PBEsol predicts that MgB2GeN4 (I-42m, tetragonal) (-1.2% strain applied along the [100] axis) has a computed smallest direct gap of 3.102 eV.
DD-r²SCANH predicts that BaLi2GeO4 (I-42m, tetragonal) has a computed smallest direct gap of 7.367 eV.
GW (G₀W₀@HSE06) predicts that ordered In0.4Al0.6N (R3m, rhombohedral) has a computed smallest direct gap of 2.491 eV.
PBEsol gives Cu2ThK2S4 (C2/m, monoclinic) (biaxially strained by +0.5% in the (100) plane) a computed smallest direct gap of 1.001 eV. When unstrained Cu2ThK2S4 (C2/m) is measured, the optical gap is 2.17 eV (at an unstated temperature, by optical spectroscopy).
CAM-B3LYP predicts that Mg4HgZnO6 (C2/m) has a computed smallest direct gap of 6.159 eV.
MGGAC predicts that rhombohedral KNbO3 (R3m) (+1% biaxial strain in the (11-20) plane) has a computed smallest direct gap of 3.869 eV.
WC gives cubic TaKO3 a computed smallest direct gap of 2.750 eV. When it is measured, the smallest direct gap is 4.15 eV (295 K, spectroscopic ellipsometry).
r²SCAN0 gives Hg4SSe2Te (Pmm2) a computed smallest direct gap of 0.641 eV.
MS2 gives Na2SrSiTe4 (I222, orthorhombic) (lattice parameters set to SrAg2SiTe4 values) a computed smallest direct gap of 1.228 eV.
PBEsol predicts that ordered AlP0.2Sb0.8 (R3m, rhombohedral) has a computed smallest direct gap of 0.285 eV.
DD-r²SCANH predicts that RhRbCs2F6 (R-3, rhombohedral) has a computed smallest direct gap of 8.078 eV.
B3LYP gives AlB2N3 (Cmc21) (+3% biaxial strain in the (001) plane) a computed smallest direct gap of 6.091 eV.
HSE06 predicts that TaAlBa2O6 (Fm-3m, cubic) (P = 15 GPa) has a computed smallest direct gap of 4.893 eV.
HSE06 predicts that GaAlBaB2O7 (R3, rhombohedral) has a computed smallest direct gap of 6.153 eV.
HSE03 predicts that ZrTi2Sr3O9 (P-3m1, trigonal) (biaxially strained by -1.2% in the (0001) plane) has a computed smallest direct gap of 3.701 eV.
HSE06 gives YLiSe2 (P4/mmm, tetragonal) a computed smallest direct gap of 1.042 eV.
HISS gives ordered In0.5Ga0.5As0.5P0.5 (I2_12_12_1, orthorhombic) a computed smallest direct gap of 1.708 eV.
evGW0@r²SCAN predicts that Ga3CuAs2Te2 (P-4m2, tetragonal) has a computed smallest direct gap of 0.740 eV.
HSE06 gives 2H-MoTe2 (P63/mmc) (at 2 GPa) a computed smallest direct gap of 1.465 eV. Measurements on MoTe2 (P63/mmc) find a smallest direct gap of 1.06 eV (roughly, as the A exciton's energy, at an unstated temperature, by spectroscopic ellipsometry, on exfoliated multilayer flakes).
HSE06 gives SrNaSeCl (R3m, rhombohedral) a computed smallest direct gap of 3.666 eV.
HSE06 predicts that CsLi2As (R-3m) has a computed smallest direct gap of 1.111 eV.
B1WC gives SnAlAgS4 (I-4, tetragonal) (+1.6% biaxial strain in (001), no Poisson relaxation) a computed smallest direct gap of 2.777 eV.
OFR2 predicts that ordered Mg0.5Zn0.25Cd0.25Te (Pm, monoclinic) (biaxially strained by +2.4% in the (001) plane) has a computed smallest direct gap of 1.565 eV.
PBEsol predicts that Zn2CdS2Se (I-4m2, tetragonal) (P = 3 GPa) has a computed smallest direct gap of 1.371 eV.
HISS predicts that YAgZrS4 (Imma) has a computed smallest direct gap of 1.885 eV.
r²SCANh gives GaIn2P3 (I-4m2, tetragonal) (P = 4 GPa) a computed smallest direct gap of 2.018 eV.
r2SCAN gives ordered Cs0.5K0.25Rb0.25AuSe (Imm2, orthorhombic) (-2% strain applied along the [100] axis) a computed smallest direct gap of 2.312 eV.
r²SCANh gives ordered GaP0.4As0.4Sb0.2 (R3m, rhombohedral) (P = 3 GPa) a computed smallest direct gap of 0.818 eV.
r²SCAN+rVV10 predicts that Sr2CAs2ClBr (Cm) (-1% uniaxial strain along [010]) has a computed smallest direct gap of 1.591 eV.
HSE06 gives ordered In0.2Al0.8P0.8Sb0.2 (R3m, rhombohedral) a computed smallest direct gap of 1.471 eV.
DD-PBE0 predicts that wurtz-stannite CdAg2SiS4 (biaxially strained by +1.2% in the (010) plane) has a computed smallest direct gap of 2.332 eV. Measurements on unstrained CdAg2SiS4 (Pmn21) find a band gap of 2.56 eV (powder, diffuse reflectance).
r²SCANh predicts that ordered Cs0.5K0.5HBr2 (I422, tetragonal) has a computed smallest direct gap of 5.707 eV.